Calculated properties

UNa$_2$Te$_2$O$_{10}$ (C2/m) by HSE06 → theoretical min. direct gap 4.02 eV
beta-NaVO3 (Pnma) by HSE06 → theoretical min. direct gap 4.70 eV; vs experiment: NaVO3 (C2/c): band gap = 3.1 eV (powder, 295 K, diffuse reflectance)
Rb$_2$CdSe$_2$O$_6$ (R$\bar{3}$m) by HSE06 → theoretical min. direct gap 5.64 eV, D$_{calc}$ 4.65 g/cm³, energy above the convex hull of competing phases -15 meV per atom; vs experiment: band gap = 4.75 eV (powder, UV-vis diffuse reflectance)
KLiBe2H6 (C2) by HSE06 → theoretical min. direct gap 6.47 eV
PtKRbC$_2$ (P$\bar{3}$m1) by HSE06 → theoretical min. direct gap 1.74 eV
KCaAs (F-43m) by HSE06 → theoretical min. direct gap 2.78 eV
BeCl2 (Fdd2), no spin by PBE → theoretical min. direct gap 6.44 eV
Tl$_3$CsTe$_4$ (I422) by HSE06 → theoretical min. direct gap 1.41 eV